At the HSE06 level, HfTaSi (Fmmm) (remark: doubtful: it includes the strain energy of another functional's geometry) shows a relative energy vs. the P4/nmm polymorph of 3.21 meV atom⁻¹. At the rSCAN level, WSi2C3 (Imm2) (uniaxially strained by +1.5% along [001]) shows a density of states within about 0.2 eV of the Fermi energy of 0.367 states/eV per atom. According to PET-OMat-S+D3(BJ) (machine-learned potential), Sc2InN3 (C2/c) has an atomic volume of 11.7 Å³ per atom. At the HSE06 level, Be4CdTe5 (I-4m2) shows a calculated minimum vertical band gap of 2.477 eV. At the r²SCAN level, K3P (P63/mmc) (+2.4% biaxial strain in the (0001) plane) shows a strain perpendicular to the (0001) plane of -0.625 %. At the optB88-vdW level, LaIn2Al (P4/mmm) shows a ΔHf of -0.42 eV/atom. At the LDA level, ZnP2 (Pna21) shows a bulk elastic modulus of 83 GPa. Measurements on ZnP2 (P43212) find a bulk modulus of 62.91 GPa (listed as experimental). According to PBEsol, FeSi-type PtAl (uniaxially strained by +3.6% along [111]) has a density of states within about 0.2 eV of the Fermi energy of 0.210 states/eV per atom, a strain energy per atom of 11.27 meV atom⁻¹ and a uniaxial stress σ (positive in tension) of 6.767 GPa. According to PBEsol, MgCd4SeTe4 (Imm2) has a wavenumber of the lowest-lying optical phonon at the Brillouin zone centre (negative if imaginary) of 28.24 cm⁻¹. At the r2SCAN+rVV10 level, LaNiO2 (P4/mmm) shows an atomic volume of 13.0 Å³ per atom. According to HSE06, Ru2PtAl3 (Cmmm) has a wavenumber of the lowest-lying optical phonon at the Brillouin zone centre (negative if imaginary) of 112.9 cm⁻¹. According to HSE06, zinc-blende InP (F-43m) (+2.4% uniaxial strain along [110], other dimensions held) has a calculated band gap of 1.16 eV. As measured, unstrained InP (zinc blende, F-43m) has a band gap of 1.34 eV (300 K).